Computed values

- Ag5FBr4 (I4/mmm, No. 139): PBEsol (remark: without LO-TO splitting) highest zone-center phonon 231 cm-1
- Au2CoSn (P-6m2, No. 187): PET-OMat-S (machine-learned potential) (remark: not the ground state; doubtful: it relaxed to a cell whose proportions differ from the given one's by over 8%; without LO-TO splitting) highest zone-center phonon 158 cm-1
- Ag2GeO3 (Cmc21, No. 36): MACE-MPA-0 (machine-learned potential) (remark: without LO-TO splitting) highest zone-center phonon 706 cm-1
- Na2LiSbO4 (P-6m2, No. 187), (0001)-plane biaxial strain: +0.5%: MACE-MPA-0 (machine-learned potential) (remark: without LO-TO splitting) highest zone-center phonon 786 cm-1
- Zr4ZnGeC2 (P-6m2): SevenNet-0 (machine-learned potential) (remark: without LO-TO splitting) highest zone-center phonon 486 cm-1
- hcp Sn: PET-OMat-S (machine-learned potential) (remark: without LO-TO splitting) highest zone-center phonon 89 cm-1 [expt.: Sn (β-Sn, I41/amd): highest zone-centre phonon 132.5 cm⁻¹ (Γ5 mode, neutron scattering)]
- LiAsF6 (R-3, No. 148), ε_[11-20] = -3%, uniaxial: PBEsol (remark: without LO-TO splitting) highest zone-center phonon 669 cm-1 [expt.: unstrained LiAsF6 (R-3): highest zone-centre phonon 712 cm⁻¹ (powder, infrared absorption)]
- LaRu3Si2 (P6/mmm, No. 191), ε_[0001] = -3%, uniaxial: PBE (remark: without LO-TO splitting) highest zone-center phonon 420 cm-1
- zincblende CdSe: PW91 (remark: without LO-TO splitting) highest zone-center phonon 164 cm-1 [expt.: zone-centre TO phonon 169 cm⁻¹ (zincblende, 300 K)]
- wurtzite ZnO (P63mc, No. 186), ε_[11-20] = -1%, uniaxial: PET-MAD-S 1.6 (machine-learned potential) (remark: without LO-TO splitting) highest zone-center phonon 546 cm-1 [expt.: ZnO (P63mc): highest zone-centre phonon 552 cm⁻¹ (the silent B1 mode, at 10 K, by inelastic neutron scattering, on a single crystal)]
- Zn3S2Se (I-4m2): PBE+D4+U (remark: without LO-TO splitting) highest zone-center phonon 324 cm-1
- YSc2Al3N6 (C2/m, No. 12): PET-OMAD-S (machine-learned potential) (remark: without LO-TO splitting) highest zone-center phonon 696 cm-1